monoclinic Ba₂LaPN₄ (P2₁/m) by r2SCAN meta-GGA => density ρ 5.50 g cm⁻³, E_compound − E_competing phases 9 meV per atom, crystal binding energy relative to isolated atoms 5.03 eV per atom
tetragonal ordered Hg₀.₅Zn₀.₅Se (I4̄2d) by phonons at Γ and the response to a field (r2SCAN) => AMSET input static dielectric constant ε0 16.6, ħω_po 16 meV
orthorhombic CaGeO₃ perovskite by r2SCAN meta-GGA => ε∞ (r2SCAN) 4.09
orthorhombic PdTe₄ (Pmna) by r2SCAN+rVV10 => net magnetization 0.0 μB per atom
orthorhombic Li₄Tl(CN₂)₂(NH₂) (Cmm2) by r2SCAN+rVV10 => net magnetization 0.0 μB per atom
orthorhombic YNiSi₂ (Cmcm), (001)-oriented surface, non-spin-polarized by r2SCAN meta-GGA => WF 4.1 eV
VMoTe2Cl2 (P3m1) by HSE06 hybrid DFT => calculated bandgap 1.5 eV
monoclinic In₂Te₃ (Cm) by r2SCAN+rVV10 => mean atomic volume 33 A^3/atom [lab value: In2Te3 (F-43m): volume = 35.18 Å³/atom (diffraction)]
monoclinic V₄Mo₂C₅ (C2/m) by DFT (PBEsol) => density ρ 6.85 g cm⁻³, E_compound − E_competing phases 53 meV per atom, DOS at EF 0.52 per eV per atom
rhombohedral GaSiS (R3̄m) by HSE06 hybrid DFT => minimum direct CB1–CB2 splitting near the CBM (HSE06, up to 5 eV) 0.47 eV, limited electron density-of-states effective mass (HSE06) 0.22 mₑ
monoclinic Mg₈CuAg₇Sb₈ (C2) by r2SCAN+rVV10 => density ρ 6.32 g cm⁻³, E_compound − E_competing phases 25 meV per atom, crystal binding energy relative to isolated atoms 2.89 eV per atom
SrLaNiH5 (P21/m) by r2SCAN meta-GGA => enthalpy of formation -0.6 eV per atom